{"formula": "Ti3NbO8", "sg": "C2/m", "xc": "PBE", "remark": "doubtful", "electronic density of states near the Fermi level (within about 0.4 eV) [states/eV per atom]": 0.358, "spin polarization near the Fermi level [%]": 22.90}
{"formula": "beta-trisilicon tetranitride", "sg": "P6_3/m", "case": "uniaxial strain ε = +3.6% along [1-100]", "xc": "HSE06@PBE", "calculated direct gap Eg,dir [eV]": 5.918, "measured": "unstrained Si3N4 (cubic spinel, Fd-3m): band gap 4.8 eV (powder, soft X-ray absorption and emission spectroscopy)"}
{"formula": "GaAlNSb", "sg": "Pmm2", "xc": "LAK", "calculated bandgap energy [eV]": 0.00}
{"formula": "ScGaN2", "sg": "P3m1", "case": "at 3 GPa", "xc": "PBE", "volume per atom [A^3/atom]": 13.0}